Calculated properties

| Compound | Symmetry | Case | Theory | Remark | Result | measured |
|---|---|---|---|---|---|---|
| orthorhombic BaSr3O3 | #44 | +0.5% (001) biaxial strain | BEEF-vdW | - | orientationally averaged effective hole mass (harmonic average) 0.564 m_e | - |
| tetragonal Ba2TiSnO6 | #123 | +0.75% [001] uniaxial strain | rigid-ion Morse (force field) | - | elastic strain energy 0.418 meV per atom; uniaxial tensile stress (negative in compression) 1.314 GPa | - |
| cotunnite HfO2 | Pnma | +3% biaxial strain in the (001) plane, other dimensions held | mTASK | - | electron effective mass m* 1.17 m_e | - |
| trigonal VInSbF6 | #143 | ↑↑↓ | rev-vdW-DF2 | - | total magnetic moment per atom 0.11 μB per atom | - |
| tetragonal MgCoPt2B | #123 | using the MgCoNi2B cell parameters | r²SCAN | - | polycrystalline transverse sound velocity 3.055 km/s; Debye temperature derived from elastic moduli 458.3 K | - |
| tetragonal NdCuIn3 | #107 | - | LDA+U | - | total magnetic moment per atom 0.62 μB per atom | - |
| trigonal Rb2ReF6 | #164 | - | GGA-PBEsol | - | bulk modulus B0 26 GPa | - |
| orthorhombic Na3ReO4 | #44 | - | r²SCAN | - | theoretical direct gap Eg,dir 2.267 eV | - |
| trigonal VSiC2 | #156 | -1% [11-20] uniaxial strain | LDA | - | theoretical band-gap energy 0.00 eV | - |
| monoclinic GaSbO4 | #13 | - | WC | doubtful: it includes the strain energy of another functional's geometry | E_form -1.65 eV per atom | - |
| cubic TiPd7 | #225 | at p = 3 GPa | optB86b-vdW | - | average volume per atom 14.6 Å^3/atom | - |
| orthorhombic Cu2SiSe3 | #36 | - | MVS | - | electron effective mass m* 0.51 m_e | - |
| hexagonal WSSe | #187 | +1% (0001) biaxial strain | rev-vdW-DF2 | - | average volume per atom 19.5 Å^3/atom | - |
| rhombohedral V2Cr3Fe | #166 | - | MACE-MPA-0 (machine-learned potential) | - | bulk modulus B0 189 GPa | - |
| rhombohedral Ga2S3 | #166 | at p = 4.5 GPa | r2SCAN+D3(BJ) | - | average volume per atom 17.3 Å^3/atom | Ga2S3 (Cc) at ambient pressure: volume 21.34 Å³/atom (294 K, diffraction) |
| trigonal ordered Sr0.5Ca0.5O | #164 | - | HSE06+BSE | - | Eb (lowest direct exciton) 0.628 eV; 589 nm refractive index with excitonic contributions included 2.021 | - |
| orthorhombic Fe8Co3Pt2Ni3 | #38 | +0.8% (100) biaxial strain | GGA-PBEsol | - | average volume per atom 11.6 Å^3/atom | - |
| tetragonal Co2Pt2Ni3Al7 | #123 | - | r²SCAN | - | average volume per atom 12.4 Å^3/atom | - |
| cubic PbO | #216 | - | RPA@r2SCAN | - | E_form -0.92 eV per atom | PbO (phase not stated): formation enthalpy -217.32 kJ/mol (298.15 K) |
| CaMoO4 | I41/a | at 16 GPa | SCAN | - | electron effective mass m* 3.43 m_e | - |
| rhombohedral Ba2Pd6GaAs | #166 | - | GGA-PBEsol | - | average volume per atom 21.3 Å^3/atom | - |
| tetragonal Ti2Cr | #139 | - | GGA-PBEsol | without LO-TO splitting | highest optical phonon frequency at Γ 277 cm-1 | - |
| monoclinic Bi6S2Te7 | #12 | (100) plane strained biaxially by -4.5%, remaining dimensions unchanged | r2SCAN+D3(BJ) | - | nearest-neighbor distance averaged over all atoms 2.912 Å; minimum first-shell coordination distance d_min of Bi 2.712 Å; distance from bismuth to the furthest atom in its first coordination sphere 3.238 Å | - |
| cubic TiFe2Ge | #225 | using the HfFe2Ge cell parameters | GGA-PBEsol | doubtful: differences from other cells or methods may come from unequal k-meshes, smearings or other settings | isotropic shear modulus μ (Hill approximation) 98.57 GPa; E_VRH 241.5 GPa; second-order elastic constant C11 286.8 GPa; second-order elastic constant C12 76.22 GPa; second-order elastic constant C44 94.34 GPa | - |
| rhombohedral TiTaV2O6 | #146 | - | r²SCAN | - | E_form -2.81 eV per atom | - |
| rhombohedral FePt3 | #166 | using the MoPt3 cell parameters | EAM (force field) | - | bulk modulus B0 163 GPa | - |
| cubic CoNi7 | #225 | - | TASK | - | density of states within about 0.2 eV of the Fermi energy 1.348 states/eV per atom; spin polarization around the Fermi energy -83.27 %; maximum spin magnetic moment on a single atom 2.065 Bohr magnetons | - |
| trigonal ordered SnS1.25Te0.75 | #156 | -2% [1-100] uniaxial strain | rev-vdW-DF2 | - | average volume per atom 26.0 Å^3/atom | - |
| orthorhombic W2MoCo3 | #25 | -2.4% (010) biaxial strain | r²SCAN | - | theoretical band-gap energy 0.00 eV | - |
| Na2InBiI6 | R3 | -1% biaxial strain in the (0001) plane | GGA-PBEsol | doubtful | electron effective mass m* 0.50 m_e | - |
| tetragonal LaAu6Si2 | #123 | - | vdW-DF3-opt1 | - | density of states within about 0.2 eV of the Fermi energy 0.389 states/eV per atom | - |
| rhombohedral CrTi2MoN4 | #160 | using the CrTi2ZrN4 cell parameters | PBEsol+DMFT | - | maximum long-time d-shell magnetic moment in the paramagnetic phase 2.116 Bohr magnetons; largest unscreened (instantaneous) d-shell local moment 2.597 Bohr magnetons | - |